First-principles data

## MoWO$_6$ in P4mm, vanadium-for-molybdenum substitution, substituted fraction x = 1/4
GGA-PBE results
cell length a: 5.302 Å
lattice constant c: 4.096 Å
doped-site bond distance d$_{avg}$, averaged over the 5 nearest neighbours: 1.828 Å
relative change in mean atomic volume: -0.407 %

## Si$_3$C in P$\bar{4}$m2, boron-for-carbon substitution (BC), substituted fraction x = 1/8
r2SCAN meta-GGA results
cell length a: 3.417 Å
lattice constant c: 5.071 Å
doped-site bond distance d$_{avg}$, averaged over the 4 nearest neighbours: 2.054 Å
relative change in mean atomic volume: 0.838 %

## RuGe in Pm$\bar{3}$m, palladium-for-ruthenium substitution (PdRu), substituted fraction x = 1/16
r2SCAN meta-GGA results
cell length a: 3.021 Å
doped-site bond distance d$_{avg}$, averaged over the 8 nearest neighbours: 2.672 Å
relative change in mean atomic volume: 0.857 %

## VSiC$_2$ in P3m1, aluminum-for-silicon substitution (Al$_{\mathrm{Si}}$), substituted fraction x = 1/9
GGA-PBE results
cell length a: 3.146 Å
lattice constant c: 5.235 Å
doped-site bond distance d$_{avg}$, averaged over the 4 nearest neighbours: 2.016 Å
relative change in mean atomic volume: 0.746 %

## HfWV$_2$O$_8$ in Pmmm
GGA-PBEsol results
cell length a: 2.989 Å
cell parameter along the b axis: 6.555 Å
lattice constant c: 6.692 Å
mass per unit volume: 7.501 g/cc
average nearest-neighbour interatomic distance: 1.962 Å
average distance between V and its 6 nearest neighbours: 1.997 Å

## HgZnS$_2$ in R3m
GGA-PBEsol results
cell length a: 3.954 Å
lattice constant c: 19.68 Å
mass per unit volume: 6.170 g/cc
average nearest-neighbour interatomic distance: 2.375 Å
shortest interatomic distance: 2.304 Å

## HfGe$_2$SiO$_8$ in Pmmm, gallium-for-germanium substitution (GaGe) (site 1 of 2), substituted fraction x = 1/6
GGA-PBE results
cell length a: 2.948 Å
cell parameter along the b axis: 6.358 Å
lattice constant c: 6.546 Å
doped-site bond distance d$_{avg}$, averaged over the 6 nearest neighbours: 2.021 Å
relative change in mean atomic volume: 0.855 %

## SrC2-II in C2/c
r2SCAN meta-GGA results
cell length a: 7.048 Å
cell parameter along the b axis: 4.461 Å
lattice constant c: 7.716 Å
experiment: a = 7.045, b = 4.468, c = 7.684 Å (powder X-ray diffraction, on the paper's own axes)

## Ti$_2$HfCN$_2$ in P3m1, +1% biaxial strain in the (0001) plane
GGA-PBE results
cell length a: 3.147 Å
lattice constant c: 7.509 Å

## GaAl5P6 in Cm
GGA-PBE results
cell length a: 14.43 Å
cell parameter along the b axis: 3.887 Å
lattice constant c: 9.274 Å

## H-phase Ti$_2$AlC, zirconium-for-titanium substitution (ZrTi), substituted fraction x = 1/16
GGA-PBEsol results
cell length a: 3.055 Å
lattice constant c: 13.71 Å
doped-site bond distance d$_{avg}$, averaged over the 3 nearest neighbours: 2.216 Å
relative change in mean atomic volume: 1.626 %

## Zn$_2$HgSeTe$_2$ in P3m1, manganese-for-zinc substitution (MnZn) (next to 3 Se and 1 Te), substituted fraction x = 1/8
GGA-PBEsol results
cell length a: 4.308 Å
lattice constant c: 10.59 Å
doped-site bond distance d$_{avg}$, averaged over the 4 nearest neighbours: 2.611 Å
relative change in mean atomic volume: 0.329 %

## HfTiO$_4$, film, in (100) orientation,, slab thickness of about 12 Å, surface indexed in the ordered cell
GGA-PBEsol results
cell length a: 3.863 Å
cell parameter along the b axis: 6.738 Å
average nearest-neighbour interatomic distance: 1.893 Å
distance between the outermost atomic planes: 10.40 Å

## pilsenite (Bi$_4$Te$_3$)
PBE+D3(BJ) results
cell length a: 4.447 Å
lattice constant c: 41.50 Å
experiment: a = 4.451, c = 41.888 Å (rhombohedral natural superlattice of Bi2Te3 quintuple layers and Bi bilayers, hexagonal setting, quoted crystal structure determination)

## Ba$_2$ZrSnO$_6$ in P4/mmm, indium-for-tin substitution (InSn), substituted fraction x = 1/4
GGA-PBE results
cell length a: 4.225 Å
lattice constant c: 8.396 Å
doped-site bond distance d$_{avg}$, averaged over the 6 nearest neighbours: 2.172 Å
relative change in mean atomic volume: 1.210 %

## TaW in P2/m, vanadium-for-tantalum substitution (next to 2 Ta and 6 W), substituted fraction x = 1/16
r2SCAN meta-GGA results
cell length a: 2.802 Å
cell parameter along the b axis: 4.558 Å
lattice constant c: 10.48 Å
doped-site bond distance d$_{avg}$, averaged over the 8 nearest neighbours: 2.745 Å
relative change in mean atomic volume: -0.791 %

## ZrWN$_2$ in P$\bar{6}$m2
GGA-PBE results
cell length a: 3.673 Å
lattice constant c: 4.424 Å
mass per unit volume: 9.740 g/cc
average nearest-neighbour interatomic distance: 2.120 Å
shortest interatomic distance: 2.120 Å

## Cd$_2$Zn$_2$S$_3$Se in P3m1
GGA-PBEsol results
cell length a: 3.978 Å
lattice constant c: 13.27 Å

## Ca$_3$Hf$_3$Al$_2$C$_2$ in P$\bar{4}$m2, tungsten-for-hafnium substitution (WHf) (12-fold site), dopant: W, 16.7%
GGA-PBE results
cell length a: 4.611 Å
lattice constant c: 9.395 Å
doped-site bond distance d$_{avg}$, averaged over the 2 nearest neighbours: 2.182 Å
relative change in mean atomic volume: -2.762 %

## rock-salt LaSb in Fm$\bar{3}$m
r2SCAN meta-GGA results
cell length a: 6.561 Å
experiment: a = 6.49 Å (powder, X-ray diffraction)

## tetragonal barium tetrafluorostannate
PBE+D3(BJ) results
cell length a: 4.403 Å
lattice constant c: 10.87 Å
mass per unit volume: 5.232 g/cc
average nearest-neighbour interatomic distance: 2.343 Å
average spacing between neighboring layers: 10.87 Å
experiment: a = 4.356 Å (powder, X-ray diffraction), density 5.15 g/cm³ (tetragonal, X-ray density)

## CoNi$_2$Al$_3$ in P$\bar{3}$m1, gallium-for-aluminum substitution (GaAl) (next to 2 Co and 6 Ni), substituted fraction x = 1/18
GGA-PBEsol results
cell length a: 4.031 Å
lattice constant c: 4.943 Å
doped-site bond distance d$_{avg}$, averaged over the 8 nearest neighbours: 2.473 Å
relative change in mean atomic volume: 0.066 %

## C54 RuAl$_2$, mercury-for-aluminum substitution (HgAl), substituted fraction x = 1/16
r2SCAN meta-GGA results
cell length a: 4.727 Å
cell parameter along the b axis: 8.035 Å
lattice constant c: 8.870 Å
doped-site bond distance d$_{avg}$, averaged over the 10 nearest neighbours: 2.723 Å
relative change in mean atomic volume: 2.245 %

## SrAu$_2$O$_4$ in I4$_1$/a, scandium-for-strontium substitution (ScSr), substituted fraction x = 1/4
r2SCAN meta-GGA results
cell length a: 6.088 Å
lattice constant c: 10.17 Å
doped-site bond distance d$_{avg}$, averaged over the 8 nearest neighbours: 2.349 Å
relative change in mean atomic volume: -4.597 %